Simulation summary

Within optB86b-vdW, ZnAsS3 [C2/m] is found to have a calculated Eg (direct) of 1.659 eV.
InAl2BP4 [Amm2] was studied in HISS+SOC, where its calculated Eg (direct) equals 1.595 eV.
Within rMGGAC, KHI2 [C2/c] is found to have a calculated Eg (direct) of 5.019 eV.
Within r2SCAN0, SnPb3SeTe3 [R3m] is found to have a calculated Eg (direct) of 1.495 eV.
RaCd2Sb2 [P-3m1] (at 4 gigapascals) was studied in HISS+SOC, where its calculated Eg (direct) equals 0.747 eV.
Within DFT-HSE06, chalcopyrite magnesium silicon arsenide [I-42d] is found to have a calculated Eg (direct) of 1.842 eV. Experimentally, it has a band gap of 1.83 eV.
Within MS2, BeAl2SiN4 [I-42m] is found to have a calculated Eg (direct) of 3.765 eV.
Within vdW-DF-C09, pyrophyllite dehydroxylate (Al2Si4O11) (under uniaxial strain of +1.5% in the [010] direction) is found to have a calculated Eg (direct) of 4.410 eV.